{"formula": "LuIn2GaO6", "sg": "#146", "xc": "DFT-PBE", "remark": "without LO-TO splitting", "ω_max(Γ) [cm⁻¹]": 587}
{"formula": "lanthanum tristannide (LaSn3)", "sg": "#221", "case": "on the lattice of LaPb3", "xc": "rev-vdW-DF2", "remark": "without LO-TO splitting", "ω_max(Γ) [cm⁻¹]": 113}
{"formula": "Ag2AlGaS4", "sg": "#82", "xc": "DFT-PBE", "remark": "without LO-TO splitting", "ω_max(Γ) [cm⁻¹]": 411}
{"formula": "ordered W0.5Mo0.5S2", "sg": "#187", "case": "+1.5% uniaxial strain along [0001]", "xc": "GFN1-xTB (tight binding)", "remark": "doubtful: it relaxed to a cell whose proportions differ from the given one's by over 8%; without LO-TO splitting", "ω_max(Γ) [cm⁻¹]": 444}
{"formula": "RuPdGeSi", "sg": "#99", "xc": "MACE-MPA-0 (machine-learned potential)", "remark": "without LO-TO splitting", "ω_max(Γ) [cm⁻¹]": 314}
{"formula": "ordered Hf0.25Zr0.75O2", "sg": "#111", "xc": "DFT-PBEsol", "remark": "without LO-TO splitting", "ω_max(Γ) [cm⁻¹]": 707}
{"formula": "HfSiC2", "sg": "#156", "xc": "DFT-PBEsol", "remark": "without LO-TO splitting", "ω_max(Γ) [cm⁻¹]": 819}
{"formula": "ordered In0.5Ga0.5Sb", "sg": "#156", "case": "+2% biaxial strain in the (0001) plane", "xc": "DFT-PBE", "remark": "without LO-TO splitting", "ω_max(Γ) [cm⁻¹]": 184}
{"formula": "Na2Li2TeSe", "sg": "#160", "xc": "DFT-PBE", "remark": "without LO-TO splitting", "ω_max(Γ) [cm⁻¹]": 268}
{"formula": "SrFCl", "sg": "#194", "xc": "DFT-PBEsol", "remark": "without LO-TO splitting", "ω_max(Γ) [cm⁻¹]": 309}
{"formula": "KBe2BO3F2", "sg": "#155", "case": "at 20 GPa", "xc": "DFT-PBEsol", "remark": "without LO-TO splitting", "ω_max(Γ) [cm⁻¹]": 1323}
{"formula": "Li2SnMoO6", "sg": "#148", "case": "-1.5% biaxial strain in the (0001) plane", "xc": "PET-OMAD-S (machine-learned potential)", "remark": "without LO-TO splitting", "ω_max(Γ) [cm⁻¹]": 830}
{"formula": "hcp platinum", "sg": "#194", "case": "+3% biaxial strain in the (0001) plane", "xc": "DFT-PBEsol", "remark": "without LO-TO splitting", "ω_max(Γ) [cm⁻¹]": 184}
{"formula": "zinc blende gallium arsenide", "case": "+4.5% uniaxial strain along [110], other dimensions held", "xc": "DFT (LDA)", "remark": "without LO-TO splitting", "ω_max(Γ) [cm⁻¹]": 264, "observed": "unstrained GaAs (F-43m): highest zone-centre phonon 268.2 cm⁻¹ (far-infrared ellipsometry)"}
{"formula": "Li2ZrF6", "sg": "P-31m", "case": "+1% biaxial strain in the (0001) plane", "xc": "DFT-PBEsol", "remark": "without LO-TO splitting", "ω_max(Γ) [cm⁻¹]": 568}
{"formula": "ScWPt2", "sg": "#38", "xc": "MACE-MPA-0 (machine-learned potential)", "remark": "without LO-TO splitting", "ω_max(Γ) [cm⁻¹]": 200}
{"formula": "rhombohedral bismuth selenide", "case": "+0.8% biaxial strain in the (0001) plane", "xc": "PBE+D3(BJ)", "remark": "without LO-TO splitting", "ω_max(Γ) [cm⁻¹]": 176, "observed": "unstrained Bi2Se3 (R-3m): highest zone-centre phonon 173 cm⁻¹ (Raman)"}
{"formula": "rock salt magnesium sulfide", "xc": "DFT-PBEsol", "remark": "without LO-TO splitting", "ω_max(Γ) [cm⁻¹]": 244, "observed": "highest zone-centre phonon 240 cm⁻¹ (infrared spectroscopy)"}
{"formula": "Li4AsH", "sg": "#88", "case": "-2.25% uniaxial strain along [001]", "xc": "DFT-PBEsol", "remark": "without LO-TO splitting", "ω_max(Γ) [cm⁻¹]": 936}
{"formula": "AuInSSe", "sg": "R3m", "xc": "PET-OMat-S (machine-learned potential)", "remark": "without LO-TO splitting", "ω_max(Γ) [cm⁻¹]": 202}
{"formula": "Cs2YAsSe", "sg": "P-6m2", "case": "+2.4% uniaxial strain along [11-20], other dimensions held", "xc": "DFT-PBEsol", "remark": "without LO-TO splitting", "ω_max(Γ) [cm⁻¹]": 211}
{"formula": "GaAlAs2", "sg": "P3m1", "case": "-0.8% biaxial strain in the (0001) plane", "xc": "GFN1-xTB (tight binding)", "remark": "without LO-TO splitting", "ω_max(Γ) [cm⁻¹]": 330}
{"formula": "ordered Si0.5Ge0.5", "sg": "#51", "xc": "DFT-PBEsol", "remark": "without LO-TO splitting", "ω_max(Γ) [cm⁻¹]": 481, "observed": "Si0.5Ge0.5 (diamond-type random alloy, Fd-3m): highest zone-centre phonon 490 cm⁻¹ (film, 300 K, Raman scattering)"}
{"formula": "rutile nickel fluoride", "case": "+3% biaxial strain in the (001) plane", "xc": "DFT-PBE", "remark": "doubtful; without LO-TO splitting", "ω_max(Γ) [cm⁻¹]": 372}
{"formula": "Sn6S3SeTe2", "sg": "#12", "xc": "PET-MAD-S 1.6 (machine-learned potential)", "remark": "without LO-TO splitting", "ω_max(Γ) [cm⁻¹]": 172}
{"formula": "ScSnInC2", "sg": "P-4m2", "xc": "DFT-PBE", "remark": "without LO-TO splitting", "ω_max(Γ) [cm⁻¹]": 423}
{"formula": "Fe5Co4Pd", "sg": "#123", "xc": "SevenNet-0 (machine-learned potential)", "remark": "doubtful: it relaxed to a cell whose proportions differ from the given one's by over 8%; without LO-TO splitting", "ω_max(Γ) [cm⁻¹]": 253}
{"formula": "1T-hafnium diselenide", "sg": "#164", "case": "+3% biaxial strain in the (0001) plane, other dimensions held", "xc": "PET-OMat-S+D3(BJ) (machine-learned potential)", "remark": "without LO-TO splitting", "ω_max(Γ) [cm⁻¹]": 205}
{"formula": "platinum disulfide (PtS2)", "case": "2D form", "xc": "GFN1-xTB (tight binding)", "remark": "without LO-TO splitting", "ω_max(Γ) [cm⁻¹]": 325}
{"formula": "AlB5As6", "sg": "#187", "xc": "PBE+D3(BJ)", "remark": "without LO-TO splitting", "ω_max(Γ) [cm⁻¹]": 737}
{"formula": "Co3PtPdNi", "sg": "#25", "xc": "EAM (force field)", "remark": "without LO-TO splitting", "ω_max(Γ) [cm⁻¹]": 276}
{"formula": "diamond-cubic Ge", "sg": "Fd-3m", "xc": "DFT (LDA)", "remark": "without LO-TO splitting", "ω_max(Γ) [cm⁻¹]": 294, "observed": "highest zone-centre phonon 301 cm⁻¹ (diamond type, Raman scattering)"}